PBEsol predicts that PtRhAl4 (P4/mmm) has a cell volume per atom of 17.0 Å³/atom.
PBEsol predicts that C15 ZrMo2 (Fd-3m) has a cell volume per atom of 17.8 Å³/atom. In the lab, it shows a volume of 18.20 Å³/atom (diffraction).
PBE gives KNaH2Te2 (Pm) a cell volume per atom of 29.0 Å³/atom.
PBEsol predicts that CsKHCl (P4mm) (uniaxial strain ε = +1.2% along [001]) has a cell volume per atom of 33.1 Å³/atom.
SevenNet-0 (machine-learned potential) predicts that TaVO5 (Pmn2_1) has a cell volume per atom of 13.3 Å³/atom. As measured, TaVO5 (Pnma) has a volume of 16.19 Å³/atom (diffraction).
r²SCAN gives C15 MgZn2 (initial structure: Fd-3m) a cell volume per atom of 16.0 Å³/atom. Experimentally, MgZn2 (P63/mmc) has a volume of 16.23 Å³/atom (diffraction).
r²SCAN gives PbBiFeTiO6 (Imm2) (-1.5% biaxial strain in the (100) plane) a cell volume per atom of 13.0 Å³/atom.
r²SCAN predicts that Mo2Pt4NiSi5 (Pm) has a cell volume per atom of 14.7 Å³/atom.
PBEsol predicts that InGaAl6N8 (Pm) has a cell volume per atom of 11.1 Å³/atom.
PET-MAD-S 1.6 (machine-learned potential) gives 18R-ZnS (R3m) a cell volume per atom of 19.6 Å³/atom. In experiments on ZnS (16-layer polytype, P63mc), the volume is 19.78 Å³/atom (diffraction).
SevenNet-l3i5 (machine-learned potential) gives Ga4P3N (Cm) a cell volume per atom of 18.5 Å³/atom.
PET-OMAD-S (machine-learned potential) predicts that ZrMoSi4 (Cmme) has a cell volume per atom of 14.7 Å³/atom.